DFT results

DFT-PBE run on tetragonal barium dioxide (No. 139), biaxially strained by +2% in the (110) plane finished: E_strained − E_unstrained = 4.450 meV atom⁻¹, average in-plane stress (tensile positive) = 2.224 GPa
PET-OMat-S (machine-learned potential) run on NbRh (P4/mmm) finished: average volume per atom = 16.0 Å^3/atom [experiment: volume 15.38 Å³/atom (diffraction)]
SevenNet-l3i5 (machine-learned potential) run on BaSrNI (No. 160) finished: Hill-averaged shear modulus GH = 16.91 GPa, Hill-averaged Young's modulus = 43.87 GPa, c11 = 58.94 GPa, c12 = 28.28 GPa, c13 = 19.76 GPa, c33 = 71.45 GPa
MACE-MPA-0 (machine-learned potential) run on LiBSe2 (No. 156), (0001)-plane biaxial strain: +3%, cell clamped out of plane finished: E_strained − E_unstrained = 9.817 meV atom⁻¹, average in-plane stress (tensile positive) = 2.678 GPa
rev-vdW-DF2 run on Sn4SSe2Te (No. 6) finished: density = 5.851 g cm⁻³, average nearest-neighbor distance = 2.765 Å, cell parameter a = 4.582 Å, b-axis length = 4.215 Å, unit-cell parameter c = 11.65 Å, conventional-cell β = 90.01 deg
AM05 run on InYSb2N4 (No. 25) (remark: doubtful: it includes the strain energy of another functional's geometry) finished: enthalpy of formation = -0.15 eV atom⁻¹
DFT-PBEsol run on Ti3SiO8 (Cmmm), on the lattice of Sn3SiO8 finished: average nearest-neighbor distance = 1.933 Å, ⟨dNN⟩ (Ti site, 6-fold coordination) = 2.037 Å
rev-vdW-DF2 run on Co2PCl (No. 160) finished: average volume per atom = 16.5 Å^3/atom